Calculated properties

Task: estimate the HSE06 result for K2LiI2Br in Immm.
Answer: calculated smallest valence-to-conduction band gap at the same k-point 5.091 eV

Task: estimate the MS2 result for germanium disulfide (GeS2) in No. 205.
Answer: calculated E_gap 0.00 eV
In experiments on GeS2 (phase not stated), the band gap is 3.4 eV.

Task: estimate the HISS result for Cu2ZnSnS2Se2 in No. 5.
Answer: conduction-band effective mass 0.16 m_e

Task: estimate the MS2 result for HgZnTe2 in No. 156 (remark: doubtful: it includes the strain energy of another functional's geometry).
Answer: E_form -0.25 eV atom⁻¹

Q: What does LDA give for open-framework silicon (Si24) (+0.5% biaxial strain parallel to (010))?
A: The strain energy is 0.567 meV atom⁻¹ and the average in-plane stress (tensile positive) is 0.856 GPa.

Q: What does HSE06 give for ScPt2In in P63/mmc?
A: The density of states within about 0.2 eV of the Fermi energy is 0.496 states/eV per atom.

Task: estimate the HISS result for InPtAl5 in No. 123 (remark: doubtful: the k-mesh, or the interpolation on it, may be too coarse).
Answer: density of states within about 0.2 eV of the Fermi energy 0.320 states/eV per atom

Q: What does mBEEF give for Hf3SnO8 in I-42m (+2.4% biaxial strain in the (001) plane)?
A: The V/N is 11.5 Å³/atom.

Task: estimate the AM05 result for Pb3SnSTe3 in R3m (+2% uniaxial strain along [0001]).
Answer: strain energy 1.634 meV atom⁻¹ and σ (uniaxial, tension positive) 0.839 GPa

Task: estimate the r2SCAN result for Hg2Zn3S2Te3 in R3m (+1.5% shear strain between [1-100] and [11-20]).
Answer: strain energy 0.358 meV atom⁻¹ and shear stress component 0.300 GPa

Q: What does PET-OMat-S (machine-learned potential) give for NaLiBe2Bi2 in P-3m1 (remark: doubtful: the cell is unstable against strain in DFT)?
A: The elastic constant C11 is 80.88 GPa, the elastic constant C12 is 28.63 GPa, the elastic constant C13 is 14.34 GPa, the elastic constant C33 is 36.06 GPa and the elastic constant C44 is -3.37 GPa.

Task: estimate the PBEsol result for LaPdBi2 in No. 129 (remark: without LO-TO splitting).
Answer: highest Γ-point phonon frequency 139 cm^-1

Task: estimate the LDA result for V3W in No. 225.
Answer: V/N 13.3 Å³/atom

Task: estimate the r2SCAN result for ScNb2Ru3 in No. 123 (keeping the YNb2Ru3 lattice).
Answer: calculated E_gap 0.00 eV

Q: What does HSE06 give for face-centered cubic gold (under uniaxial strain of +1.5% in the [111] direction, other dimensions fixed)?
A: The calculated E_gap is 0.00 eV.
In the lab, unstrained Au (Fm-3m) shows a band gap of 0 eV (a metal, no gap).

Q: What does WC give for tetragonal barium peroxide in No. 139 (-3% [100] uniaxial strain)?
A: The calculated smallest valence-to-conduction band gap at the same k-point is 2.077 eV.

Task: estimate the HSE06 result for In3PSb2 in P3m1.
Answer: density of states within about 0.2 eV of the Fermi energy 0.022 states/eV per atom, Voigt–Reuss–Hill shear modulus 25.84 GPa, E_Hill 66.08 GPa, elastic constant C11 87.60 GPa, elastic constant C12 31.62 GPa and elastic constant C13 27.98 GPa

Task: estimate the PBEsol result for B2AsSb in No. 160.
Answer: elastic constant C33 287.1 GPa, elastic constant C44 90.97 GPa, Hill-averaged Poisson ratio 0.172, HV (empirical estimate) 15.12 GPa, longitudinal sound speed in the polycrystalline material 6.635 km/s and transverse elastic wave velocity in the polycrystal 4.177 km/s

Q: What does GAM give for Cd5S3Te2 in No. 160?
A: The V/N is 31.3 Å³/atom.

Task: estimate the r2SCAN result for cadmium oxide (CdO) in No. 160.
Answer: E_form -1.18 eV atom⁻¹
Experimentally, CdO (monteponite, Fm-3m) has a formation enthalpy of -61.7 kcal/mol (298 K).

Task: estimate the PET-MAD-S 1.6 (machine-learned potential) result for zinc diphosphide (ZnP2) in No. 33.
Answer: incompressibility 71 GPa
Experiment gives ZnP2 (P43212) a bulk modulus of 63.6 GPa (by ultrasound, on a single crystal).

Q: What does PBEsol give for CoAuAgIn2 in No. 156?
A: The V/N is 18.6 Å³/atom.

Q: What does PBEsol give for K4Na2Li2Te3Se in No. 42 (remark: doubtful)?
A: The direction-averaged hole mass mh (harmonic mean) is 0.688 m_e.

Q: What does r²SCAN+D3(BJ) give for InGaO3 in No. 36?
A: The lowest q = 0 optical phonon frequency ν_opt (minus sign if imaginary) is 73.01 cm^-1.